| compound | symmetry | functional | volume [Å³ per atom] | experimental value |
|---|---|---|---|---|
| YbPdAs | P6$_{3}$/mmc, hexagonal | r2SCAN | 20 | - |
| LaRu$_{3}$Si$_{2}$ | P6/mmm, hexagonal | PBEsol | 16 | LaRu3Si2 (P63/m): volume = 16.55 Å³/atom (diffraction) |